| Formula | Space group | System | Theory | Average volume per atom [A^3/atom] | expt. |
|---|---|---|---|---|---|
| Au8In2SnPbSb4 | Cmmm, No. 65 | - | r2SCAN | 23.4 | - |
| coesite (silica) | C2/c, No. 15 | biaxial ε∥ = -1.6%, (010) plane | non-SCC DFTB (tight binding) | 10.8 | unstrained SiO2 (C2/c): volume 11.39 Å³/atom (diffraction) |